C6H4F3N (P212121): calculated and measured properties

Volume. Calculations give 9.99 Å³/atom with r2SCAN+rVV10. Measurements give 10.79 Å³/atom (200 K, diffraction).